Formula	Symmetry	measured	Functional	Result
lead thorium oxide (Pb2ThO4)	#139	-	HSE06	calculated direct band gap 2.89 eV
Hg2Ti4N3	P-3m1	-	a learned potential, on a structure that the potential relaxed and DFT didn't	V_MLIP (MLIP-relaxed geometry, not DFT-relaxed) 12.53 A^3/atom; energy of formation ΔEf from a machine-learned interatomic potential at the geometry optimized with that potential rather than DFT -1.280 eV per atom; machine-learned force field energy above the hull of competing phases (MLFF-optimised geometry, not optimised by DFT) 11 meV atom⁻¹
CaMoO4	I41/amd	CaMoO4 (I41/a): volume 12.99 Å³/atom (298 K, diffraction)	r2SCAN	average volume per atom 14.9 A^3/atom
Li3BaMg intermetallic	#8	-	r2SCAN	average volume per atom 30.3 A^3/atom
spinel cadmium gallium oxide	-	formation enthalpy -1355 kJ/mol, or -2.0064 eV/atom (298 K)	r2SCAN	ΔEf -1.86 eV per atom
Ne2Tl2Ca7O8	P-3m1	-	r2SCAN+rVV10	ΔEf -2.53 eV per atom
rubidium sodium scandium fluoride (RbNa2ScF6)	#161	-	HSE06	calculated energy gap 8.89 eV
lithium metatitanate	#36	Li2TiO3 (C2/c): density 3.42 g/cm³	PBE	volumetric mass density 2.66 g/cm³; energy above the convex hull of competing phases 24 meV atom⁻¹; cohesive energy Ec 5.59 eV per atom
Ir2ZrGa	P63/mmc	-	PBE	net magnetization 0.00 μ_B/atom
MnTcBr4Cl2	C2	-	r2SCAN+U	volumetric mass density 3.92 g/cm³; energy above the convex hull of competing phases -9 meV atom⁻¹
silver gold indium selenide (Ag3Au2In5Se10)	#1	-	r2SCAN+rVV10	shear modulus μ 11 GPa; modulus of elasticity in tension 31 GPa
SrEuPt2	Cmcm	-	r2SCAN	calculated energy gap 0.00 eV